Computed values

Mn3Te4 (space group C2/m) by DFT (r2SCAN) => formation energy -0.47 eV/atom
ScGeNbO6 (space group P2_1/c) by DFT (r2SCAN) => computed band gap 3.41 eV
MgCoCuZn2As3 (space group Pmm2) by r²SCAN+rVV10 (remark: the magnetic order is undecided) => magnetic moment 0.09 μB/atom
Bi2IrO5 (space group P21/c) by r²SCAN+rVV10 => largest atomic moment 0.31 μB, magnetisation 0.00 T, size of the spin polarisation at Fermi level 0.00 %, lead of parallel spins over the best other order -9 meV per magnetic atom
AgGaS2 (space group R-3m) by r²SCAN, harmonic => lowest optical phonon at Γ (negative if imaginary) by r2SCAN 56 cm⁻¹, highest phonon at Γ without the LO shift by r2SCAN 309 cm⁻¹, lowest phonon among the waves that double the cell (negative if imaginary) by r2SCAN 31 cm⁻¹, most imaginary phonon (negative, or 0 if there is none) by r2SCAN 0 cm⁻¹, top of the phonon spectrum by r2SCAN 323 cm⁻¹, mean phonon frequency by r2SCAN 160 cm⁻¹ [experiment: AgGaS2 (I-42d): highest zone-centre phonon = 368.3 cm⁻¹ (E(TO) mode)]
AuMoN (space group P3m1) by DFT (r2SCAN) => volume 12.5 Å³/atom
Sr2Sb2Te3 (space group C2/c) by rev-vdW-DF2 => formation energy -0.93 eV/atom
In3WN5 (space group P2_1) by DFT (r2SCAN) => volume 16.4 Å³/atom
AgBi2SbO6 (space group P2_1/c) by r²SCAN+rVV10 => density 8.87 g/cm³, energy above competing phases 32 meV/atom, cohesive energy 4.11 eV/atom
Ag2MnSnTe4 (space group I-42m) by r²SCAN+rVV10 (remark: with a gain too small to trust) => period of the spin spiral 14 Å, angle from collinear of the spiral's nearest spins that turn 13 °, twist of the spin spiral 264 ° per nm
O1-CoO2 (space group P-3m1) by r²SCAN+U+rVV10 => bulk modulus 78 GPa
MgAl2(AsO4)2(OH)2·8H2O (space group P-1) by derived from the RPA on the volume (on r²SCAN's orbitals) => density by the RPA 2.52 g/cm³ [experiment: density = 2.46 g/cm³ (maghrebite, triclinic, X-ray density from cell)]